Calculated properties

Calculations on a Cd-for-Mg substitution (Cd$_{\mathrm{Mg}}$) (site 1 of 2) in ordered Mg$_{0.5}$Hg$_{0.5}$S (space group P1, #1) (substituted fraction x = 1/8) with DFT-PBEsol yield a calculated largest spacing between adjacent energy levels near the Fermi level of 0.955 eV and a calculated HOMO-LUMO gap of 0.955 eV.
Calculations on LaLuSc2Se6 (space group P3m1) with DFT-PBEsol yield a calculated largest spacing between adjacent energy levels near the Fermi level of 0.808 eV and a calculated HOMO-LUMO gap of 0.808 eV.
With SCAN0, we obtain for a neutral O vacancy (site 5 of 8) in Ti3SiO8 (space group Pm) (24-atom cell) a calculated largest spacing between adjacent energy levels near the Fermi level of 2.903 eV and a calculated HOMO-LUMO gap of 2.492 eV.
Calculations on CdSeTe$_5$Zn$_5$ (space group Cm, #8) with DFT-HSE06 yield a calculated largest spacing between adjacent energy levels near the Fermi level of 1.828 eV and a calculated HOMO-LUMO gap of 1.828 eV.
With r²SCAN+D3(BJ)-ATM, we obtain for a Cs-for-Rb substitution (Cs$_{\mathrm{Rb}}$) in BaF$_6$RbRh (space group F$\bar{4}$3m, #216) (substituted fraction x = 1/4) a calculated largest spacing between adjacent energy levels near the Fermi level of 2.767 eV and a calculated HOMO-LUMO gap of 2.767 eV.
Calculations on Ba$_3$O$_8$PTi$_3$ (space group P1, #1) (middle dopant pair) with DFT-HSE06 yield a calculated largest spacing between adjacent energy levels near the Fermi level of 1.585 eV and a calculated HOMO-LUMO gap of 1.585 eV.
With DFT-HSE06, we obtain for a neutral interstitial Cu atom (Cu$_{\mathrm{i}}$) in ordered Cd$_{0.5}$Hg$_{0.5}$Te (space group P3$_1$21, #152) (cell size N$_{atoms}$ = 36) a calculated largest spacing between adjacent energy levels near the Fermi level of 1.127 eV and a calculated HOMO-LUMO gap of 0.000 eV.
With GW (G0W0 from HSE06), we obtain for a S-for-O substitution (S$_{\mathrm{O}}$) in B$_2$CaO$_6$Si (space group R$\bar{3}$, #148) (doped with 4.17% sulfur) a calculated largest spacing between adjacent energy levels near the Fermi level of 7.535 eV and a calculated HOMO-LUMO gap of 7.535 eV.
With DFT-r2SCAN, we obtain for Fr2AsCl5 (space group I4mm) a calculated largest spacing between adjacent energy levels near the Fermi level of 3.499 eV and a calculated HOMO-LUMO gap of 3.499 eV.
With DFT-r2SCAN, we obtain for a Ga-for-Cd substitution (Ga$_{\mathrm{Cd}}$) (next to 4 Se) in Cd$_3$Se$_2$Te (space group P31m, #157) (substituted fraction x = 1/18) a calculated largest spacing between adjacent energy levels near the Fermi level of 0.631 eV and a calculated HOMO-LUMO gap of 0.000 eV.
Calculations on a neutral As-site vacancy (V$_{\mathrm{As}}$) (site 1 of 7) in ordered AlAs$_{0.875}$Sb$_{0.125}$ (space group Cm, #8) (cell size N$_{atoms}$ = 48) with DFT-HSE06 yield a calculated largest spacing between adjacent energy levels near the Fermi level of 0.621 eV and a calculated HOMO-LUMO gap of 0.000 eV.
Calculations on Cl substituting for O (next to 1 Nb) in Mg3Nb2O8 (space group C2/m) (1 in 16) with DSH yield a calculated largest spacing between adjacent energy levels near the Fermi level of 4.161 eV, a total spin moment m$_s$ of the cell of 1 μB and a max. atomic spin moment m$_s$ of 0.687 μB.
Calculations on a Sc-for-Ni substitution (Sc$_{\mathrm{Ni}}$) in ilmenite NiO$_3$Ti (substituted fraction x = 1/8) with DD-PBE0 (remark: not the ground state) yield a calculated largest spacing between adjacent energy levels near the Fermi level of 2.428 eV, a calculated HOMO-LUMO gap of 0.000 eV, a total spin moment m$_s$ of the cell of 13 μB and a max. atomic spin moment m$_s$ of 1.635 μB.
Calculations on an As-for-S substitution (As$_{\mathrm{S}}$) (site 3 of 3) in AlLa$_3$MgS$_7$ (space group P6$_3$, #173) (substituted fraction x = 1/14) with HSE12 (remark: doubtful) yield a calculated largest spacing between adjacent energy levels near the Fermi level of 1.529 eV.
Calculations on a neutral Al-site vacancy (V$_{\mathrm{Al}}$) (site 1 of 4) in ordered Sc$_{0.5}$Al$_{0.5}$N (space group Pm, #6) (cell size N$_{atoms}$ = 32) with DD-r²SCANH (remark: doubtful) yield a calculated largest spacing between adjacent energy levels near the Fermi level of 2.045 eV, a calculated HOMO-LUMO gap of 2.045 eV, a total spin moment m$_s$ of the cell of 1 μB and a max. atomic spin moment m$_s$ of 0.663 μB.
Calculations on an Al-for-Hg substitution (Al$_{\mathrm{Hg}}$) in Ga$_2$HgS$_2$Se$_2$ (space group P1, #1) (substituted fraction x = 1/5) with r²SCAN+D3(BJ) yield a calculated largest spacing between adjacent energy levels near the Fermi level of 1.677 eV and a calculated HOMO-LUMO gap of 0.000 eV.
Calculations on Se substituting for Si (site 4 of 4) in SiO2 (space group C2) (25% Se) with LC-ωPBE yield a calculated largest spacing between adjacent energy levels near the Fermi level of 11.74 eV and a calculated HOMO-LUMO gap of 11.74 eV. Experimentally, undoped SiO2 (α-quartz, P3121) has a band gap of 8.9 eV.
With DFT-PBEsol, we obtain for a P-for-O substitution (P$_{\mathrm{O}}$) in AgO$_2$Rb (space group C2/c, #15) (substituted fraction x = 1/16) a calculated largest spacing between adjacent energy levels near the Fermi level of 0.728 eV and a calculated HOMO-LUMO gap of 0.728 eV.
Calculations on Zn substituting for B (site 4 of 4) in B3Si (space group No. 12) (1 out of 48) with DFT-HSE06 (remark: doubtful: the cells may be in different spin or electronic states, so their differences needn't come from the stated change) yield a calculated largest spacing between adjacent energy levels near the Fermi level of 0.615 eV and a calculated HOMO-LUMO gap of 0.615 eV. In experiments on undoped B3Si (Imma), the band gap is 2.0 eV (diffuse reflectance).
Calculations on a neutral S-on-Se antisite (S$_{\mathrm{Se}}$) (site 2 of 2) in ordered CdS$_{0.25}$Se$_{0.75}$ (space group Pmm2, #25) (cell size N$_{atoms}$ = 32) with DFT-HSE06 yield a calculated largest spacing between adjacent energy levels near the Fermi level of 1.603 eV and a calculated HOMO-LUMO gap of 1.603 eV.
Calculations on Hf$_3$S$_3$Se$_7$Sn$_2$ (space group P3m1, #156) with DSH yield a calculated largest spacing between adjacent energy levels near the Fermi level of 1.651 eV and a calculated HOMO-LUMO gap of 1.651 eV.
With HISS, we obtain for a neutral Br-on-I antisite (Br$_{\mathrm{I}}$) in AcBr$_2$I (space group Cmcm, #63) (cell size N$_{atoms}$ = 24) a calculated largest spacing between adjacent energy levels near the Fermi level of 4.338 eV and a calculated HOMO-LUMO gap of 4.338 eV.
With DFT-HSE06, we obtain for a neutral Cl vacancy (next to 1 Ag) in Fr2AgAuCl6 (space group I4/mmm) (30-atom cell) (remark: doubtful: the moment doesn't fit the electron count, so bands are partly filled on this k-mesh) a calculated largest spacing between adjacent energy levels near the Fermi level of 0.793 eV, a calculated HOMO-LUMO gap of 0.000 eV, a total spin moment m$_s$ of the cell of 0.644 μB and a max. atomic spin moment m$_s$ of 0.287 μB.
Calculations on S$_4$ScTa (space group P2/m, #10) with r²SCAN+rVV10 yield a calculated largest spacing between adjacent energy levels near the Fermi level of 0.283 eV and a calculated HOMO-LUMO gap of 0.283 eV.
With DD-PBE0, we obtain for BMg$_3$N$_3$ (space group P4/mmm, #123) a calculated largest spacing between adjacent energy levels near the Fermi level of 1.641 eV and a calculated HOMO-LUMO gap of 1.641 eV.
Calculations on neutral interstitial Ge (Ge$_{\mathrm{i}}$) in Ge$_5$Si$_7$ (space group P$\bar{4}$m2, #115) (cell size N$_{atoms}$ = 48) with DFT-HSE06 yield a calculated largest spacing between adjacent energy levels near the Fermi level of 0.720 eV and a calculated HOMO-LUMO gap of 0.000 eV.
With DD-RSH-CAM, we obtain for tausonite (O$_3$SrTi) a calculated largest spacing between adjacent energy levels near the Fermi level of 4.358 eV and a calculated HOMO-LUMO gap of 4.358 eV. Experiment gives it a band gap of 3.2 eV (cubic perovskite).
With HSE03, we obtain for a Te-for-Si substitution (Te$_{\mathrm{Si}}$) in wurtzite-stannite CdCu$_2$S$_4$Si (substituted fraction x = 1/4) a calculated largest spacing between adjacent energy levels near the Fermi level of 1.224 eV and a calculated HOMO-LUMO gap of 1.224 eV. As measured, undoped CdCu2S4Si (wurtz-stannite, Pmn21) has a band gap of 2.45 eV (300 K, indirect).
With DFT-HSE06, we obtain for a neutral Al vacancy (site 3 of 4) in GaAl4N5 (space group Cm) (50-atom cell) a calculated largest spacing between adjacent energy levels near the Fermi level of 2.154 eV, a calculated HOMO-LUMO gap of 1.400 eV, a total spin moment m$_s$ of the cell of 3 μB and a max. atomic spin moment m$_s$ of 0.502 μB.
With AM05, we obtain for a Ge-for-B substitution (Ge$_{\mathrm{B}}$) in BCl$_2$O$_3$RbZn$_2$ (space group R32, #155) (substituted fraction x = 1/4) a calculated largest spacing between adjacent energy levels near the Fermi level of 1.944 eV and a calculated HOMO-LUMO gap of 0.806 eV. Measurements on undoped BCl2O3RbZn2 (R32) find an optical gap of 6.25 eV (UV absorption edge).
With HSE06+D3(BJ), we obtain for Hf$_3$S$_7$Se$_3$Sn$_2$ (space group P3m1, #156) a calculated largest spacing between adjacent energy levels near the Fermi level of 1.043 eV and a calculated HOMO-LUMO gap of 1.043 eV.
With DFT-HSE06, we obtain for F$_5$PdSr (space group C2/c, #15) (remark: doubtful: a missing or small moment may come from starting with too little spin, or none) a calculated largest spacing between adjacent energy levels near the Fermi level of 1.109 eV and a calculated HOMO-LUMO gap of 0.000 eV.